orthorhombic TaMnFe [Amm2, #38], under uniaxial strain of -2% in the [100] direction by DFT (PBEsol) → electronic DOS in a window of about ±0.4 eV centered on the Fermi energy 1.292 states/eV per atom, spin polarization around the Fermi energy -1.74 %, maximum local spin moment 0.575 Bohr magnetons, strain energy 5.640 meV/atom, uniaxial stress (+ tensile, − compressive) -7.054 GPa
monoclinic TiSnS2Se2 [Cm, #8], -3.6% axial strain along [100] at fixed cross-section by DFT (PBE) (remark: doubtful: the average over energy may be far from the value at the Fermi level itself, and can even change the other way) → electronic DOS in a window of about ±0.4 eV centered on the Fermi energy 0.257 states/eV per atom
WSnS3Te [P21/m] by r²SCAN+rVV10 → electronic DOS in a window of about ±0.4 eV centered on the Fermi energy 0.286 states/eV per atom
tetragonal Co2Pd3Si10 [I4/mmm, #139], (001)-plane biaxial strain: +1.6% by AM05 → electronic DOS in a window of about ±0.4 eV centered on the Fermi energy 0.248 states/eV per atom
monoclinic WGeSi [C2/m, #12], (010)-plane biaxial strain: -2.4% by r2SCAN meta-GGA → electronic DOS in a window of about ±0.4 eV centered on the Fermi energy 0.136 states/eV per atom, strain energy 26.50 meV/atom, ⟨σ_∥⟩ (tension positive) -12.79 GPa
NiO [P4/nmm], on the lattice of SnO by DFT-LDA → electronic DOS in a window of about ±0.4 eV centered on the Fermi energy 1.077 states/eV per atom, spin polarization around the Fermi energy -42.28 %, maximum local spin moment 0.802 Bohr magnetons [measured: unstrained NiO (Fm-3m): ordered moment 2 μB (for Ni, bulk)]
tetragonal spinel ZnV2O4 by DFT (PBEsol) → electronic DOS in a window of about ±0.4 eV centered on the Fermi energy 0.608 states/eV per atom, maximum local spin moment 1.536 Bohr magnetons [measured: ordered moment 0.65 μB (for V, 1.8 K, neutron powder diffraction)]
AuSb2 [Pa-3] by r2SCAN meta-GGA (remark: doubtful) → electronic DOS in a window of about ±0.4 eV centered on the Fermi energy 0.452 states/eV per atom
rhombohedral IrNiSi4 [R-3m, #166], constrained to the CoNiSi4 lattice by DFT (PBE) → electronic DOS in a window of about ±0.4 eV centered on the Fermi energy 0.209 states/eV per atom
monoclinic HfMoN2 [C2/m, #12] by LAK → electronic DOS in a window of about ±0.4 eV centered on the Fermi energy 0.306 states/eV per atom
Mo3SnS8 [Imm2], +0.75% biaxial strain in the (010) plane by PBE+D3(BJ) → electronic DOS in a window of about ±0.4 eV centered on the Fermi energy 0.218 states/eV per atom, strain energy 1.416 meV/atom, ⟨σ_∥⟩ (tension positive) 1.594 GPa
orthorhombic RuCo2NiSi8 [Cmmm, #65], under 2.5 GPa pressure by DFT (PBE) → electronic DOS in a window of about ±0.4 eV centered on the Fermi energy 0.325 states/eV per atom
orthorhombic Ti2HfVSi8 [C222, #21] by DFT (PBEsol) → electronic DOS in a window of about ±0.4 eV centered on the Fermi energy 0.299 states/eV per atom
orthorhombic CaNi2O4 [Cmcm, #63] by r2SCAN meta-GGA → electronic DOS in a window of about ±0.4 eV centered on the Fermi energy 0.259 states/eV per atom, spin polarization around the Fermi energy 81.75 %, maximum local spin moment 0.971 Bohr magnetons
monoclinic Hf3Zr3SiC2N3 [Cm, #8], (001)-plane biaxial strain: +1.6% by DFT (PBEsol) → electronic DOS in a window of about ±0.4 eV centered on the Fermi energy 0.283 states/eV per atom, strain energy 8.257 meV/atom, ⟨σ_∥⟩ (tension positive) 6.360 GPa
HfZr4NbN6 [Cm], +3% biaxial strain in the (001) plane by BLYP → electronic DOS in a window of about ±0.4 eV centered on the Fermi energy 0.400 states/eV per atom, strain energy 31.35 meV/atom, ⟨σ_∥⟩ (tension positive) 12.80 GPa